DFT results

VSe2 (P-3m1, #164) | PBE+D3(BJ) (remark: not the ground state; doubtful) | D(EF): 0.624 states/eV per atom | average vF: 3.463 10⁵ m/s
CuSnO3 (R32, #155) | RPBE (remark: doubtful: the run may have ended in a false, metastable or unconverged electronic or spin state) | net magnetization: 0.00 Bohr magnetons per atom
Mg5Zn2O7 (I4/mmm, #139) | SevenNet-l3i5 (machine-learned potential) | bulk modulus: 151 GPa
In (R-3m, #166) | r²SCAN | cell volume per atom: 26.9 Å³/atom [observed: In (I4/mmm): volume = 26.02 Å³/atom (diffraction)]
Hf2V3N5 (R-3m), -0.8% biaxial strain in the (0001) plane | SevenNet-l3i5 (machine-learned potential) | energy difference ΔE with respect to the unstrained lattice: 1.225 meV atom⁻¹ | average in-plane stress (tensile positive): -2.471 GPa
L12 Mg3In (Pm-3m, #221) | LDA | cell volume per atom: 21.4 Å³/atom
Ba2Mg2CoF10 (C2/m, #12) | PBE+U | largest local spin magnetic moment μ_spin: 2.790 μB
Sr2Pb2O3S (Fmm2, #42) | r²SCAN+rVV10 | hole effective mass mh* harmonically averaged over directions: 0.329 mₑ
CaCdPb (P-62m, #189), in the CaCdSn lattice | revPBE | DOS within ~0.2 eV of EF: 0.157 states/eV per atom
ordered Ge0.9Sn0.1 (Imm2, #44) | GFN1-xTB (tight binding) | bulk modulus: 69 GPa
BaTiO3 (Pm-3m), on the lattice of PbTiO3 | GW (G0W0@PBEsol) | computed energy band gap: 3.46 eV [observed: unstrained BaTiO3 (Pm-3m): band gap = 3.41 eV (thermal gap from high-temperature equilibrium conductivity (above 600 C), conductivity minimum vs PO2)]
Au3AgSb (P2/m, #10) | PET-OMat-S (machine-learned potential) | cell volume per atom: 21.4 Å³/atom